Calculated properties

| crystal | space group | system | measured | theory | calculated band gap [eV] |
|---|---|---|---|---|---|
| WRuAl$_2$ | Amm2 | on the lattice of WRuIr2 | - | r2SCAN meta-GGA | 0.0 |
| Rb2PdF3Cl | Amm2 | - | - | HSE06 hybrid DFT | 3.6 |
| CdSiO3 | R-3 | - | CdSiO3 (P21/c): band gap 5.1 eV (powder, 10 K, synchrotron UV-VUV luminescence excitation edge) | DD-r²SCANH | 5.2 |
| TiAu5 | Cmmm | at 20 GPa | - | HSE06 hybrid DFT | 0.0 |